Simulation summary

crystal	symmetry	case	functional	remark	result	experimental value
ZrW2N3	I4/mmm	using the ZrV2N3 cell parameters	r2SCAN	-	mean NN distance 2.102 angstrom; average nearest-neighbor distance at the 6-coordinate W site 2.143 angstrom	-
wurtzite BP	P63mc	-	PBEsol	-	lowest q = 0 optical phonon frequency ν_opt (minus sign if imaginary) 209.8 cm^-1; mean electronic dielectric constant ε_∞ 9.259	BP (zinc-blende, F-43m): electronic permittivity 8.2
hexagonal diamond Si	-	(0001) in-plane biaxial strain of -1.5%	revPBE	-	E_strained − E_unstrained 6.523 meV per atom; average in-plane normal stress (+ tensile, − compressive) -3.400 GPa	-
ZrAg5Sn2	Pmm2	+1% biaxial strain in the (100) plane	PBEsol	-	density of states N(E) averaged over approximately E_F ± 0.2 eV 0.445 states/eV per atom; E_strained − E_unstrained 1.815 meV per atom; average in-plane normal stress (+ tensile, − compressive) 1.481 GPa	-
HfSiO4	P21	-	PBEsol	-	average volume per atom 10 Å³ per atom	HfSiO4 (I41/amd): volume 10.73 Å³/atom (diffraction)
Nb2WTiO8	Pm	(001) in-plane biaxial strain of +0.8%	r2SCAN	-	average volume per atom 11 Å³ per atom	-
GaAlO3	R-3	(0001) in-plane biaxial strain of +1.6%	PBEsol+D3	-	computed E_gap 3.6 eV	GaAlO3 (alloy, R-3c): band gap 6.45 eV (film, XPS energy-loss onset)
zinc-blende MnN	-	(110) in-plane biaxial strain of +2%	PBEsol	-	lowest q = 0 optical phonon frequency ν_opt (minus sign if imaginary) 488.8 cm^-1	-
YSc2In3N6	C2/m	+1.6% uniaxial strain along [010], other dimensions held	PBEsol	-	mean NN distance 2.261 angstrom; shortest Y–neighbor distance in the first coordination shell 2.353 angstrom; maximum distance from Y to its first-shell neighbors 2.407 angstrom	-
ScCu2GaO4	P-3m1	-	r2SCAN0	-	computed E_gap 3.5 eV	-
rutile MoO2	-	uniaxially strained by -3% along [110]	PBE	-	magnetic moment per atom 0.7 μ_B/atom	-
sylvanite AuAgTe4	-	-	PBEsol	-	lowest q = 0 optical phonon frequency ν_opt (minus sign if imaginary) 47.49 cm^-1	-
YSc3InN5	R3m	-	WC	-	hole eff. mass (directional harmonic avg.) 0.401 m_0	-
Li2SiO3	Cmc21	-	PBEsol	doubtful: it includes the strain energy of another functional's geometry	E_f -2.6 eV atom⁻¹	formation enthalpy -1648.1 kJ/mol, or -2.8469 eV/atom (298 K)
Cd3S2Se	Cm	(100) in-plane biaxial strain of -2.25%	PBEsol	-	CBM effective mass 0.09 m_0	-
krieselite (Al2GeO4F2)	-	-	vdW-DF-C09	doubtful: it includes the strain energy of another functional's geometry	E_f -2.9 eV atom⁻¹	-
AlB3P4	P-43m	-	PET-MAD-S 1.6 (machine-learned potential)	-	average volume per atom 14 Å³ per atom	-
Si5C4Ge	R3m	-	PET-OMat-S (machine-learned potential)	-	C11 318.5 GPa; C12 87.75 GPa; C13 15.96 GPa; C33 123.9 GPa; C44 -63.43 GPa	-
K4AlTaCl12	R-3m	-	PBEsol	-	a-axis length 6.905 angstrom; c-axis lattice parameter 34.55 angstrom; ρ_calc 2.758 g/cc; mean NN distance 2.511 angstrom; shortest K–neighbor distance in the first coordination shell 3.056 angstrom; maximum distance from K to its first-shell neighbors 3.474 angstrom	-
Zr4S5Se3	-	sheet, +1.6% biaxial strain in its plane	HSE06@PBE	-	computed E_gap 1.8 eV	-
alpha-HgS	-	-	revPBE+D3(BJ)	-	lowest q = 0 optical phonon frequency ν_opt (minus sign if imaginary) 34.95 cm^-1	-
Cd4STe3	Pmm2	-	SevenNet-l3i5 (machine-learned potential)	-	bulk modulus K 37 GPa	-
wurtzite MgTe	-	-	PET-OMAD-S (machine-learned potential)	-	bulk modulus K 36 GPa	-
ScInGaN3	Cm	-	PET-OMAD-S (machine-learned potential)	-	G_H 55.91 GPa; Hill Young's modulus E_H 148.9 GPa	-
Zn8S7Se	Pm	uniaxially strained by -1.5% along [010]	Stillinger-Weber (force field)	-	E_strained − E_unstrained 1.002 meV per atom; longitudinal stress in uniaxial tension (+) or compression (−) -1.129 GPa	-
NiMn2NbO8	C2/c	-	PBE+U	-	a-axis length 20.78 angstrom; b 4.604 angstrom; c-axis lattice parameter 5.402 angstrom; conventional unit cell angle β 102.8 deg	-
La4Ni3O10	I4/mmm	uniaxially strained by +1% along [001]	PBEsol	-	average volume per atom 12 Å³ per atom	unstrained La4Ni3O10 (Cmce): volume 12.16 Å³/atom (diffraction)
beta-Y2Si2O7	C2/m	-	SCAN	-	CBM effective mass 0.54 m_0	-
Cs2CuAlBr6	P4/mmm	-	PET-OMAD-S (machine-learned potential)	-	E_f -1.3 eV atom⁻¹	-
Mg2CdZn3O6	P3m1	(11-20) in-plane biaxial strain of +1.2%	PBEsol	-	CBM effective mass 0.23 m_0	-
SnSSe	P-3m1	(0001) in-plane biaxial strain of +0.5%	LDA	-	CBM effective mass 0.30 m_0	-
Al4PAs2Sb	Pmm2	+3% (001) biaxial strain, out-of-plane dimension fixed	LDA	-	CBM effective mass 0.17 m_0	-